DFT results

We ran PBE0 on orthorhombic samarium aluminate and found that its high-frequency dielectric constant is 3.91. We ran DFT (r2SCAN) on orthorhombic LiClO4 (lithium perchlorate) [Pnma, No. 62] and found that its lattice parameter a is 8.653 angstrom, its cell length b is 6.776 angstrom and its c-axis lattice parameter is 4.826 angstrom. As measured, LiClO4 (Pnma) has a = 8.645, b = 6.851, c = 4.825 Å (173 K, diffraction, on the paper's own axes). When GdIr2 [Fd-3m] is calculated with r2SCAN+rVV10, the cell volume per atom is 17.8 Å^3/atom. Experiment gives GdIr2 (Fd-3m) a volume of 17.93 Å³/atom (diffraction). We ran PET-MAD (a learned potential that was trained on r2SCAN), at its own relaxed structure and not DFT's on fluorite cadmium fluoride [Fm-3m, No. 225] and found that its formation energy is -2.51 eV/atom. In experiments on it, the formation enthalpy is -700.4 kJ/mol (C1 (fluorite), 298.15 K). We ran HSE06 with spin-orbit coupling on tetragonal ThOTe (thorium oxytelluride) [P4/nmm, No. 129] (based on the r2SCAN crystal structure) (remark: it relaxed far from the starting structure) and found that its calculated Eg is 1.06 eV. Measurements on it find an optical gap of 1.45 eV (at an unstated temperature, by optical absorption, on a single crystal). When monoclinic Tl2Hg3S4 [C2/c, No. 15] is calculated with r2SCANh, the formation energy is -0.33 eV/atom. When cubic EuB6 (europium hexaboride) [Pm-3m, No. 221] is calculated with PBE+D3, the incompressibility is 159 GPa. Experiment gives it a bulk modulus of 139 GPa (powder, 295 K, synchrotron X-ray diffraction to 30 GPa in neon). We ran r2SCANh on wurtzite BeO [P63mc] (remark: without LO-TO splitting) and found that its highest-frequency Γ mode without LO–TO splitting is 906 cm⁻¹. Measurements on it find a highest zone-centre phonon of 1097 cm⁻¹ (bromellite, Raman). When orthorhombic CaTaO2N (calcium tantalum oxynitride) [Pmc2_1, No. 26] is calculated with PBE+D3, the formation energy is -2.48 eV/atom. We ran hybrid DFT (HSE06) on hexagonal CsMnBr3 (cesium manganese bromide) [P6_3/mmc, No. 194] and found that its calculated Eg is 4.76 eV. When cubic perovskite potassium nickel trifluoride is calculated with r2SCAN0, the lattice parameter a is 3.984 angstrom. As measured, it has a = 4.002 Å (perovskite, 78 K, cubic or pseudocubic cell). We ran rev-vdW-DF2 on L21 Ni2HfSn and found that its lattice parameter a is 6.241 angstrom. In the lab, Ni2HfSn (Fm-3m) shows a = 6.24 Å (diffraction). When åkermanite (dicalcium magnesium disilicate) is calculated with revPBE (remark: of the electrons alone, at long wavelengths), the refraction index is 1.69 and the n_max − n_min is 0.0138. When it is measured, the refractive index is 1.65 (akermanite, at 589 nm, single value) and the size of the birefringence is 0.006 (åkermanite). When tetragonal Sc2Co [I4/mcm, No. 140] is calculated with MACE-MPA-0 (a learned potential that was trained on PBE), at its own relaxed structure and not DFT's, the formation energy is -0.26 eV/atom. When Sc2Co (I4/mcm) is measured, the formation enthalpy is -80.09 kJ/mol (powder, direct synthesis calorimetry). We ran revPBE on C15 HfZn2 [Fd-3m] and found that its formation energy is -0.20 eV/atom. We ran PBE0 on orthorhombic VOCl (vanadium(III) oxychloride) [Pmmn, No. 59] and found that its spin moment per V atom is 1.52 μB. Experimentally, it has an ordered moment of 1.3 μB (for V, 2 K, neutron powder diffraction). We ran r2SCAN+D4 on tetragonal ZnTa2O6 (zinc tantalate) [P4_2/mnm, No. 136] and found that its calculated Eg is 3.46 eV. In the lab, ZnTa2O6 (Pbcn) shows a band gap of 4.36 eV. When tetragonal Li2B4O7 (lithium tetraborate) [I4_1cd, No. 110] is calculated with rVV10, the isotropic modulus of rigidity is 43.5 GPa, the polycrystalline elastic modulus E is 96.4 GPa, the ν (polycrystalline) is 0.109, the single-crystal elastic constant C11 is 129 GPa, the single-crystal elastic constant C12 is -2.8 GPa and the single-crystal elastic constant C13 is 25.0 GPa. When it is measured, the C11 is 130.9 GPa (tetragonal), the C12 is 4.6 GPa (single crystal, 298 K) and the C13 is 31.9 GPa. We ran DFT (PBEsol) on forsterite (magnesium orthosilicate) and found that its cell volume per atom is 10.4 Å^3/atom. As measured, Mg2SiO4 (Pnma) has a volume of 10.34 Å³/atom (diffraction). When skutterudite rhodium triantimonide is calculated with DFT (PBEsol), the formation energy is -0.41 eV/atom. When it is measured, the formation enthalpy is -140 kJ/mol (give or take 0.022, by direct synthesis calorimetry). When NiNb2O6 [Pbcn] is calculated with MS2 (remark: in its own antiferromagnetic order), the magnetic moment is 0.00 Bohr magnetons per atom. When orthorhombic arsenic pentoxide is calculated with DFT (PBEsol), the cell volume per atom is 12.4 Å^3/atom. Experiment gives it a volume of 12.07 Å³/atom (diffraction). When hexagonal TaFe2 [P6_3/mmc, No. 194] is calculated with optB88-vdW, the cell volume per atom is 12.7 Å^3/atom. When B11 ZrAg [P4/nmm, No. 129] is calculated with MS2, the lattice parameter a is 3.463 angstrom and the c-axis lattice parameter is 6.568 angstrom. In the lab, ZrAg (P4/nmm) shows a = 3.47 Å (TiCu type (B11)).